First-principles data

1. PdIn (Pm-3m), +2.25% uniaxial strain along [111], other dimensions held: hybrid DFT (HSE06) (remark: without LO-TO splitting) top optical phonon 136 cm⁻¹
2. hexagonal YSH (P6$_3$/mmc, No. 194), -2% biaxial strain in the (11-20) plane: DFT-PBEsol (remark: without LO-TO splitting) top optical phonon 1276 cm⁻¹
3. hexagonal VLiTe$_2$ (P6$_3$/mmc, No. 194), +2% biaxial strain in the (0001) plane: BEEF-vdW (remark: doubtful: the result may have an error that comes from the set-up or the analysis; without LO-TO splitting) top optical phonon 422 cm⁻¹
4. Mn2AlGe (I4mm), +2% uniaxial strain along [110]: DFT (LDA) (remark: without LO-TO splitting) top optical phonon 441 cm⁻¹
5. orthorhombic Ga$_2$RhMg$_3$ (Immm, No. 71): DFT-PBEsol (remark: without LO-TO splitting) top optical phonon 300 cm⁻¹
6. CuAu-ordered copper indium selenide: DFT (r2SCAN) (remark: without LO-TO splitting) top optical phonon 208 cm⁻¹ [observed: CuInSe2 (I-42d): highest zone-centre phonon 212 cm⁻¹ (unpolarised far-infrared reflectivity)]
7. Al4GaN5 (Immm), -3.6% biaxial strain in the (001) plane, other dimensions held: DFT (r2SCAN) (remark: without LO-TO splitting) top optical phonon 850 cm⁻¹
8. Sn3S2Se4 (P3m1), +1% uniaxial strain along [0001]: rVV10 (remark: without LO-TO splitting) top optical phonon 291 cm⁻¹